In experiments on ZnWO4 (P2/c), the volume is 11.07 Å³/atom (293 K, diffraction). When ZnWO4 [P1] is calculated with PBEsol, the volume is 11.5 Å³ per atom.
When ZnGa2GeO6 [P4/mmm] is calculated with PBEsol, the volume is 10.7 Å³ per atom.
When CoAg [#166] (biaxial ε∥ = +1.6%, (0001) plane) is calculated with PBEsol, the volume is 14.0 Å³ per atom.
When VCrPt6 [P4/mmm] (+1.5% biaxial strain in the (001) plane) is calculated with r2SCAN, the volume is 15.0 Å³ per atom.